First-principles data

Crystal & Space group & Method & Static dielectric constant & experiment \\
\hline
brownmillerite Ca₂MnFeO₅ & - & r2SCAN+U and HSE06 & 14.3 & - \\
Nb2S9 & P-1 & r2SCAN and r2SCAN+rVV10 & 7.2 & - \\
tetragonal AgGaSnSe₄ & I4̄ & r2SCAN and r2SCAN+rVV10 & 10.3 & - \\
tetragonal CrGeSbO₆ & P4₂nm & r2SCAN+U and HSE06 & 11.2 & - \\
BaLa2Ti3O10 & Cmcm & r2SCAN meta-GGA & 76.6 & - \\
spinel CuIn₅S₈ & - & r2SCAN meta-GGA & 13.2 & - \\
monoclinic calcium aluminum pentahydride (CaAlH₅) & P2₁/c & r2SCAN meta-GGA & 10.9 & - \\
C12H22CaO14 & C2 & r2SCAN and r2SCAN+rVV10 & 3.9 & - \\
NiCo4VS8 & R3m & r2SCAN+U and HSE06 & 14.4 & - \\
Sc2(SeO3)3·3H2O & R3c & r2SCAN meta-GGA & 7.4 & - \\
tetragonal lithium aluminate (LiAlO₂) & I4₁/amd & r2SCAN meta-GGA & 14.3 & - \\
tetragonal Ba₄BiSbO & I4mm & r2SCAN and r2SCAN+rVV10 & 21.6 & - \\
Rb2AgVS4 & Fddd & r2SCAN and r2SCAN+rVV10 & 6.8 & - \\
double perovskite La₂MnTiO₆ & - & r2SCAN+U and HSE06 & 35.3 & - \\
monoclinic Ba₃Ca₂Si₂N₆ & C2/c & r2SCAN meta-GGA & 17.6 & - \\
rhombohedral YNb₃(PO₄)₆ & R3 & r2SCAN meta-GGA & 10.9 & - \\
orthorhombic BaB₂S₆ & Cmce & r2SCAN meta-GGA & 10.1 & - \\
tetragonal AgAlSiS₄ & I4̄ & r2SCAN meta-GGA & 7.3 & - \\
PdPt2F9 & C2 & r2SCAN and PBEsol+U & 19.0 & - \\
orthorhombic Ca₂TaN₃ & Cmc2₁ & r2SCAN meta-GGA & 10.5 & - \\
monoclinic Ba₅B₄O₁₀F₂ & C2/c & r2SCAN meta-GGA & 12.4 & - \\
orthorhombic SrMg₂ZnF₈ & Cmmm & r2SCAN meta-GGA & 9.5 & - \\
spinel cobalt chromite & Fd3̄m & PBEsol+U & 11.2 & - \\
chalcopyrite copper aluminum diselenide & I4̄2d & r2SCAN meta-GGA & 8.9 & static permittivity 8.28 (in the basal plane, polarised infrared reflectivity) \\